Calculations on B2TeSeS2 (P-1) with rVV10 yield a hole conductivity effective mass (directional harmonic mean) of 0.575 m_0.
Calculations on the point defect Ge_Ga (site 2 of 2) in BaGa4O7 (Pmn21) (1 out of 16) with hybrid DFT (HSE06) yield a substitutional energy of 2.51 eV.
Calculations on a (100) film of Cs3Rb2I5 (about 8 Å thick ({211} on the underlying cubic axes), with Na for the outermost Cs) with DFT (PBEsol) yield an electron affinity of 2.11 eV.
With DFT (r2SCAN), we obtain for Ga3Al5P8 (Amm2) an a-axis length of 3.868 Å, a b of 7.736 Å and a length of lattice vector c of 21.87 Å.
With DFT (r2SCAN), we obtain for a neutral Zn vacancy in Mg2YPd4Zn (R-3m) (32-atom cell, from the pure elements) an E_form of 1.97 eV.
With hybrid DFT (HSE06), we obtain for the (001) CrB-type manganese monoboride surface (film thickness 13.2 Å) (remark: doubtful: it includes the strain energy of another functional's geometry) a surface energy σ of 2.50 J/m².
Calculations on NaCaIrH6 (F-43m) with DFT (r2SCAN) yield an a-axis length of 7.175 Å. In experiments on it, a = 7.23 Å (powder diffraction).
With DFT (r2SCAN), we obtain for Mg2Cd2S2TeSe (P4/mmm) a mean atomic volume of 22.1 Å^3/atom.